Calculated properties

| crystal | symmetry | system | functional | remark | result | experimental value |
|---|---|---|---|---|---|---|
| MgVO₃ | Cmcm | - | DFT-r2SCAN | the magnetic order is undecided | net moment 0.2 μB per atom | - |
| MgPd4Au4 | I4/mmm | (301) surface | DFT-r2SCAN | - | surface energy 1.2 J/m² | - |
| Mg₂TeO₅ | Cmcm | - | DFT-r2SCAN | - | energy of formation -2.1 eV per atom | - |
| AgAlGeTe₄ | I-4 | - | DFT-HSE06 | - | calculated least direct gap 1.73 eV; calculated band gap with spin-orbit coupling 0.96 eV | - |
| Hf₂NiAs (111) | P2₁/m | NM calculation | DFT-r2SCAN | - | work function 3.9 eV | - |
| Ti₃GeN₂ (20-21) | P6₃/mmc | - | DFT-r2SCAN | - | surface energy 1.7 J/m² | - |
| CrTiO₄ | P2₁/c | - | DFT-HSE06 | - | calculated band gap 1.1 eV | - |
| InSiS₃ | P-31m | - | DFT-HSE06 | - | net moment 0.0 μB per atom | - |
| CaAl₉ZrO₁₅(BO₃) | P6₃/m | - | DFT-r2SCAN | - | net moment 0.0 μB per atom | - |
| Tl₂SnAs₂S₆ | P-3 | - | r2SCAN+rVV10 | - | density 5.22 g/cm³; energy above competing phases -18 meV/atom; cohesive energy 3.36 eV/atom | density = 5.24 g/cm³ (erniggliite, X-ray density) |
| YMoB₄ | Pbam | NM calculation | DFT-r2SCAN | - | volume 11 Å³ per atom | YMoB4 (Pbam): volume = 10.51 Å³/atom (diffraction) |
| tin(IV) sulfide (SnS₂) | R-3m | - | AFQMC on cohesion (against r2SCAN+rVV10) | - | correction by AFQMC to the cohesive energy -0.07 eV per atom | - |